Calculated properties

- half-Heusler YNiBi: hybrid DFT (HSE06) calculated minimum direct band gap 1.479 eV
- Zn4GeSiO8 in I-4: DFT (PBE) calculated minimum direct band gap 2.508 eV
- Mg3CdO4 in Pm-3m, at 3 GPa: HSE06@PBE calculated minimum direct band gap 4.942 eV
- CdPtF6 in R-3, with the lattice vectors of ZnPtF6: DFT (r2SCAN) calculated minimum direct band gap 2.756 eV
- hexagonal gallium(III) phosphide, (10-10)-plane biaxial strain: +1%: HSE06@PBE calculated minimum direct band gap 2.134 eV [experiment: GaP (wurtzite, P63mc): band gap 2.13 eV (nanostructure, 4 K)]
- trigonal potassium fluorogermanate, uniaxial strain ∥ [0001]: +1.5%, transverse dimensions constant: HSE06@PBE calculated minimum direct band gap 8.447 eV
- LaBaAlTiO6 in F-43m, on the lattice of LaPbAlTiO6: B3LYP calculated minimum direct band gap 4.761 eV
- SnZnO2 in P4mm: PBE0@PBE calculated minimum direct band gap 3.143 eV
- InGaN2 in Pmn21, +1% uniaxial strain along [010]: PW91 calculated minimum direct band gap 0.292 eV [experiment: In0.5Ga0.5N (alloy, wurtzite, P63mc): band gap 1.75 eV (film, 295 K, optical absorption)]
- germanium diselenide, 2D form, +3.2% in-plane biaxial strain: DFT (PBE) (remark: doubtful: the gap is so narrow that the bands may be crossed or inverted) calculated minimum direct band gap 0.496 eV
- CdGeO2 in P4mm, pressure: 1 GPa: rev-vdW-DF2 (remark: doubtful: it relaxed to a cell whose proportions differ from the given one's by over 8%) calculated minimum direct band gap 1.537 eV
- Sr3PSb in Pmm2: HSE06@PBE calculated minimum direct band gap 0.809 eV